First-principles data

r²SCAN+D3(BJ) gives NbWS3Se [Cm] a ΔH$_{f}$ of -1.05 eV atom⁻¹. PET-MAD-S 1.6 (machine-learned potential) predicts that a neutral Pd vacancy (site 2 of 3) in vysotskite (PdS) [P42/m] (32-atom cell, Pd-rich) has a defect formation energy of 2.40 eV. DFT-PBEsol predicts that a neutral missing titanium atom (v$_\text{Ti}$) in HfZrTiN$_{3}$ [#156] (24 atoms per supercell) has an average outward displacement of the defect's nearest neighbors of 0.089 angstrom and a greatest distance moved by any host atom of 0.094 angstrom. optB88-vdW gives ordered InSb$_{0.5}$As$_{0.5}$ [#115] a bulk modulus B of 42 GPa. DFT (LDA) predicts that Bi2Sb2SeTe5 [Pm] has a calculated bandgap of 0.15 eV. DFT (LDA) gives a sheet of WPI [#186] (layer number N = 1) a calculated bandgap of 0.00 eV. PET-OMAD-S (machine-learned potential) predicts that Hf$_{4}$NbN$_{5}$ [#166] has a bulk modulus B of 255 GPa. DFT-PBE predicts that a silicon dopant on a gallium site (Si$_\text{Ga}$) in Ga$_{2}$AlAs$_{3}$ [#119] (on 1 of 10 sublattice sites) has a substitutional energy of 1.41 eV. DFT-HSE06 gives the (010) surface of CuGaSSe [Cc] (11.5 Å film) a calculated bandgap of 2.29 eV. In the lab, bulk CuGaSSe (I-42d) shows an optical gap of 1.92 eV (absorption). DFT-PBEsol gives a selenium dopant on a tellurium site (Se$_\text{Te}$) (next to 1 La and 4 Lu) in a sheet of LuLaTe$_{6}$ (doped with 4.17% selenium, biaxially strained in-plane by +2.4%) a vertical height h between the lowest and highest atoms of 8.987 angstrom, an average distance from the dopant site to its 5 nearest neighbors of 3.133 angstrom and a relative change in area per atom of 0.000 %. HSE06@PBE gives a sheet of δ-GaSe (2L) a calculated bandgap of 2.22 eV. As measured, GaSe (P63mc) has a band gap of 3.5 eV (film, 1 layer, 77 K, scanning tunnelling spectroscopy). DFT-PBEsol gives the (11-20) surface of InAlPAs [R3m] (8.2 Å film) an ionization potential of 5.34 eV. vdW-DF-cx gives an aluminum dopant on a silicon site (Al$_\text{Si}$) in TiSiO$_{4}$ [#82] (on 1 of 4 sublattice sites) a calculated maximum gap around the Fermi energy of 4.230 eV and a calculated HOMO-LUMO gap of 0.000 eV. optB86b-vdW gives NbCrN2 [P3m1] a calculated bandgap of 0.00 eV. PBE0@PBE gives GeS$_{2}$ [#72] (biaxially strained by -2.4% in the (001) plane) a calculated maximum gap around the Fermi energy of 3.248 eV and a calculated HOMO-LUMO gap of 3.248 eV. As measured, unstrained GeS2 (phase not stated) has a band gap of 3.4 eV. RPBE gives α-GeTe an atomic volume of 31.0 Å^3/atom. In the lab, GeTe (Fm-3m) shows a volume of 27.27 Å³/atom (diffraction).